chromium nitride (CrN) in P-6m2 by PBE => elastic stiffness constant C13 149.0 GPa, elastic stiffness constant C33 934.3 GPa, elastic stiffness constant C44 169.1 GPa, Voigt-Reuss-Hill Poisson ratio ν_VRH 0.233, longitudinal sound velocity vl (polycrystalline) 9.873 km s⁻¹, transverse wave speed cT in a polycrystalline solid 5.827 km s⁻¹; vs measured: CrN (Fm-3m): Poisson's ratio 0.22 (film)